Simulation summary

formula & space group & case & observed & method & remark & result \\
\hline
SnSr2Sb2 & Immm, orthorhombic & - & - & r2SCAN & - & crystallographic density Dx 5.435 g/cm^3; average nearest-neighbour interatomic distance 3.232 Å; a 4.602 Å; unit cell dimension b 7.413 Å; lattice constant c 9.626 Å; ⟨dNN⟩ (Sb site, 9-fold coordination) 3.358 Å \\
Cu3Co3Fe2 & P-4m2, tetragonal & under uniaxial strain of -2% in the [110] direction & - & PBEsol & - & calculated E_gap 0.00 eV \\
NiFe2Rh6Ti3 & C2/m, monoclinic & - & - & PBEsol & - & crystallographic density Dx 9.810 g/cm^3; average nearest-neighbour interatomic distance 2.593 Å; a 8.969 Å; unit cell dimension b 5.426 Å; lattice constant c 6.495 Å; cell angle beta (conventional cell) 94.05 deg \\
CdK2SiTe4 & Fmm2, orthorhombic & - & - & HSE06 & - & energy difference ΔE with respect to the I-42m arrangement having 100% dissimilar-atom pairs 33.17 meV/atom \\
HgCs2Se2 & C2/m, monoclinic & +2.4% biaxial (001) strain at constant perpendicular cell length & unstrained HgCs2Se2 (Pbam): band gap 2.9 eV (powder, diffuse reflectance) & r2SCAN & - & calculated E_gap 2.01 eV \\
CdAl2B6 & P6/mmm & - & - & LDA & - & calculated E_gap 0.00 eV \\
Mo3Ba6O14 & P3, trigonal & - & - & r2SCAN & - & atomic volume 18.0 Å³/atom \\
Al5CoIr4 & P4/mmm, tetragonal & biaxial ε∥ = +2.4%, (001) plane & - & r2SCAN & - & DOS within ~0.2 eV of EF 0.184 states/eV per atom; spin polarization near the Fermi level 21.12 %; maximum site-projected spin moment 0.821 μ_B; mean biaxial stress (tension positive) 9.983 GPa \\
PtPd3 & P63/mmc, hexagonal & - & - & r2SCAN & - & atomic volume 15.1 Å³/atom \\
TiPd2 & I4/mmm & +1.5% uniaxial strain along [100] & - & PBEsol & - & atomic volume 14.8 Å³/atom \\
C12H12N2Te2 & P-1 & at 4 GPa & - & rVV10 & doubtful: the cell isn't fully relaxed & conduction-band effective mass 0.69 m_0 \\
NiPd2IrSi4 & Pm, monoclinic & - & - & LAK & - & DOS within ~0.2 eV of EF 0.225 states/eV per atom \\
GaCdZnLiSe4 & I-4, tetragonal & biaxial ε∥ = +0.75%, (110) plane & - & r2SCAN & - & conduction-band effective mass 0.17 m_0 \\
BeCo2Si & P4/mmm & - & - & PBEsol & - & Debye temperature from elastic wave velocities 681.6 K \\
CuHfZr & P4/mmm, tetragonal & - & - & WC & doubtful: it includes the strain energy of another functional's geometry & relative energy vs. the P4/nmm polymorph 0.07 meV/atom \\
Cu3PtMg4 & P4/mmm, tetragonal & - & - & PBEsol & - & lowest optical-branch frequency at the BZ center (negative for an imaginary mode) 34.72 cm⁻¹ \\